DFT results

formula & symmetry & case & functional & remark & result & observed \\
\hline
Mo2 Se3 Te1 & P3m1 & +1.5% biaxial strain in the (0001) plane & PBE+D3(BJ) & doubtful & mean clamped-ion dielectric constant 15.74; static refractive index n(0) averaged over directions 3.967 & - \\
rutile SnO₂ & P4₂/mnm & - & GGA-PBE & doubtful & mean clamped-ion dielectric constant 4.854; static refractive index n(0) averaged over directions 2.203 & electronic permittivity 4 (rutile), refractive index 2 (at 589 nm) \\
Mg3 P2 & Pn3̄m & - & GGA-PBEsol & doubtful & mean clamped-ion dielectric constant 8.206; static refractive index n(0) averaged over directions 2.865 & - \\
fluorite-type BaF₂ & - & - & GGA-PBE & - & mean clamped-ion dielectric constant 2.358; static refractive index n(0) averaged over directions 1.536; extraordinary minus ordinary refractive index 0.000 & electronic permittivity 2.16, refractive index 1.49 (at 325 nm) \\
B2 Te5 & I4/m & - & GGA-PBE & doubtful & mean clamped-ion dielectric constant 14.39; static refractive index n(0) averaged over directions 3.793 & - \\
willemite-II Si₃N₄ & I4̄3d & -3% biaxial strain in the (111) plane & r²SCAN & - & mean clamped-ion dielectric constant 4.363 & unstrained Si3N4 (amorphous): electronic permittivity 4.2 \\
C1 Si1 & P3m1 & - & PBE+D3 & - & mean clamped-ion dielectric constant 7.059; static refractive index n(0) averaged over directions 2.657; extraordinary minus ordinary refractive index 0.039 & C1 Si1 (hexagonal, P63mc): refractive index 2.68 (single crystal, at 495.9 nm, 298 K); C1 Si1 (α (4H or 6H)): size of the birefringence 0.043 (single crystal, at 589 nm); C1 Si1 (α): electronic permittivity 6.7 (from n squared) \\
Au1 Rb1 Se1 & Cmcm & +4.5% biaxial strain in the (001) plane & GGA-PBEsol & - & mean clamped-ion dielectric constant 4.638; static refractive index n(0) averaged over directions 2.154 & - \\
Al1 In1 N3 Sc1 & I4mm & - & GGA-PBEsol & doubtful & mean clamped-ion dielectric constant 9.036 & - \\
Al2 As2 Ga1 P1 & P3m1 & +1.5% uniaxial strain along [0001], other dimensions held & GGA-PBE & doubtful & mean clamped-ion dielectric constant 10.43; static refractive index n(0) averaged over directions 3.229 & - \\
Al1 Ga5 P6 & C222 & +2.4% biaxial strain in the (001) plane & GGA-PBEsol & doubtful & mean clamped-ion dielectric constant 10.47; static refractive index n(0) averaged over directions 3.236 & - \\
Hg1 Mg1 S3 Zn1 & P3m1 & -1.6% biaxial strain in the (0001) plane & GGA-PBEsol & doubtful & mean clamped-ion dielectric constant 6.486; static refractive index n(0) averaged over directions 2.547 & - \\
B2 CsCl & - & at 0.5 GPa & GGA-PBEsol & - & mean clamped-ion dielectric constant 3.025; static refractive index n(0) averaged over directions 1.739; extraordinary minus ordinary refractive index 0.000 & CsCl (Pm-3m) at ambient pressure: electronic permittivity 2.62; CsCl (cubic, Pm-3m) at ambient pressure: refractive index 1.64 (single crystal, at 589 nm, 298 K) \\
diamond-cubic Si & - & at 1.5 GPa & GGA-PBEsol & - & mean clamped-ion dielectric constant 13.30; static refractive index n(0) averaged over directions 3.647; extraordinary minus ordinary refractive index 0.000 & Si (Fd-3m) at ambient pressure: refractive index 3.5 (at 1300 nm); Si (diamond, Fd-3m) at ambient pressure: electronic permittivity 11.9 (298 K) \\
cubic diamond (C) & - & +5.4% shear strain between [110] and [001] & PBE+D4 & - & mean clamped-ion dielectric constant 5.881; static refractive index n(0) averaged over directions 2.425 & unstrained C (Fd-3m): electronic permittivity 5.7; unstrained C (diamond, Fd-3m): refractive index 2.42 (at 514.5 nm) \\
zinc blende ZnTe & - & +2% biaxial strain in the (001) plane & GGA-PBEsol & doubtful & mean clamped-ion dielectric constant 9.222; static refractive index n(0) averaged over directions 3.037 & unstrained ZnTe (F-43m): refractive index 3.1 (300 K, near band gap, long-wavelength side); unstrained ZnTe (sphalerite, F-43m): electronic permittivity 7.28 \\
B1 Ga1 P2 & P3m1 & - & GGA-PBE & doubtful & mean clamped-ion dielectric constant 10.29; static refractive index n(0) averaged over directions 3.208 & - \\
CuBr-IV & - & +2.25% biaxial strain in the (001) plane & PBE+D4 & doubtful: the cell may not be fully relaxed & mean clamped-ion dielectric constant 5.542; static refractive index n(0) averaged over directions 2.354 & unstrained CuBr (F-43m): electronic permittivity 4.4 (optical dielectric constant), refractive index 2.12 (printed as n_e) \\
Ga1 In1 S2 & P6̄m2 & +1.5% uniaxial strain along [0001] & PBE+D3(BJ) & doubtful & mean clamped-ion dielectric constant 6.633; static refractive index n(0) averaged over directions 2.576 & - \\
Al1 As2 Ga1 & P4̄m2 & -4.5% biaxial strain in the (001) plane & GGA-PBEsol & doubtful & mean clamped-ion dielectric constant 11.47 & - \\
PbCl2-type CaF₂ & - & - & r²SCAN & - & mean clamped-ion dielectric constant 2.332; static refractive index n(0) averaged over directions 1.527 & CaF2 (Fm-3m): electronic permittivity 2.036 (extrapolated from visible refractive index, refractive index dispersion), refractive index 1.4 (at 4000 nm) \\
zinc blende CdS & - & - & PBE+D4 & doubtful & mean clamped-ion dielectric constant 6.247; static refractive index n(0) averaged over directions 2.499 & electronic permittivity 5.27 (zincblende), refractive index 2.5 (hawleyite, at 589 nm) \\
Pb1 S4 Zn3 & P3m1 & - & GGA-PBEsol & doubtful & mean clamped-ion dielectric constant 7.146; static refractive index n(0) averaged over directions 2.673 & - \\
Al3PAsSb & Cm & +4.5% biaxial strain in the (001) plane, other dimensions held & GGA-PBEsol & doubtful & mean clamped-ion dielectric constant 10.93 & - \\